We ran DFT (r2SCAN) on iridium tungsten oxide (Ir₂WO₆) (space group P4₂/mnm, No. 136) and found that its V/N is 11.0 Å³ per atom. We ran DFT (r2SCAN) on GeSi11C12 (space group Pm) and found that its V/N is 10.5 Å³ per atom. We ran r2SCAN+U on Na₂Fe₄CrV₅O₁₆ (space group C222₁, No. 20) and found that its V/N is 10.7 Å³ per atom. We ran DFT (r2SCAN) on Bi8SiF6 (space group C2/c) and found that its V/N is 24.8 Å³ per atom. When Bi4Te3 (R-3m) is measured, the volume is 34.22 Å³/atom (diffraction). We ran r2SCAN+D4 on pilsenite (Bi₄Te₃) and found that its V/N is 33.8 Å³ per atom. We ran r2SCAN+rVV10 on AgHgInS3 (space group C2221) and found that its V/N is 24.2 Å³ per atom. When POF₃ (space group R3m, No. 160) is calculated with HSE06+D3, the V/N is 16.6 Å³ per atom. In experiments on SnTa2O6 (Cc), the volume is 12.85 Å³/atom (diffraction). We ran hybrid DFT (HSE06) on tin tantalum oxide (SnTa₂O₆) (space group Pbcn, No. 60) and found that its V/N is 13.4 Å³ per atom. When NpB4 (space group P4/mbm) is calculated with DFT (r2SCAN), the V/N is 10.3 Å³ per atom. We ran DFT (r2SCAN) on cobalt nickel phosphide (CoNi₃P₈) (space group R-3, No. 148) and found that its V/N is 13.3 Å³ per atom. When Pb7Sb2F20 (space group C2/m) is calculated with r2SCAN+rVV10, the V/N is 16.2 Å³ per atom. When Ti₂Nb₃W₅Si₈N₂₂ (space group P3m1, No. 156) is calculated with DFT (r2SCAN), the V/N is 10.4 Å³ per atom. We ran DFT (r2SCAN) on MgZrSb₂O₈ (space group Immm, No. 71) and found that its V/N is 11.8 Å³ per atom. When copper chromium telluride (CuCrTe₂) (space group P-3m1, No. 164) is calculated with DFT (r2SCAN), the V/N is 21.8 Å³ per atom. We ran DFT (r2SCAN) on the Ni-Zn-Ga compound Ni₂Zn₂Ga (space group P-3m1, No. 164) and found that its V/N is 13.5 Å³ per atom. When Be2SiSe4 (space group I-4) is calculated with DFT (r2SCAN), the V/N is 20.1 Å³ per atom. When titanium tungsten oxide (TiWO₅) (space group Amm2, No. 38) (spin-unpolarized) is calculated with hybrid DFT (HSE06), the V/N is 12.8 Å³ per atom. We ran DFT (r2SCAN) on titanium iron hydride (Ti₆Fe₆H) (space group P4/mmm, No. 123) and found that its V/N is 12.7 Å³ per atom. We ran HSEsol on GeSbTe (space group P3m1) and found that its V/N is 27.7 Å³ per atom. In experiments on NaVO3 (Cc), the volume is 13.74 Å³/atom (diffraction). When NaVO3 (space group Amm2) is calculated with r2SCAN+U, the V/N is 11.2 Å³ per atom. In experiments on Nd2TiO5 (Pnma), the volume is 14.61 Å³/atom (diffraction). When Nd2TiO5 (space group P21/c) is calculated with DFT (PBEsol), the V/N is 14.8 Å³ per atom. When copper palladium oxide (CuPdO₂) (space group I4₁/amd, No. 141) is calculated with r2SCAN+U, the V/N is 11.7 Å³ per atom. We ran r2SCAN+rVV10 on Bi₃Po₄ (space group R-3m, No. 166) and found that its V/N is 36.4 Å³ per atom. When the Tc-Ni-Sn compound Tc₆NiSn (space group P-6m2, No. 187) is calculated with DFT (PBEsol), the V/N is 14.2 Å³ per atom.